[r²SCAN+rVV10] GeSi7 in P-43m: calculated direct gap E_g^dir = 0.54 eV
[DFT-HSE06] HfMgN2 in I41/amd: calculated direct gap E_g^dir = 1.78 eV, calculated E_g^SOC = 1.72 eV
[DFT-HSE06] BeAg2SiSe4 in I-4: calculated direct gap E_g^dir = 2.44 eV
[DFT-HSE06] BABF in P63/m: calculated direct gap E_g^dir = 8.66 eV; vs experimental value: BaAl(BO3)F2 (P-62c): optical gap 7.52 eV (UV absorption edge)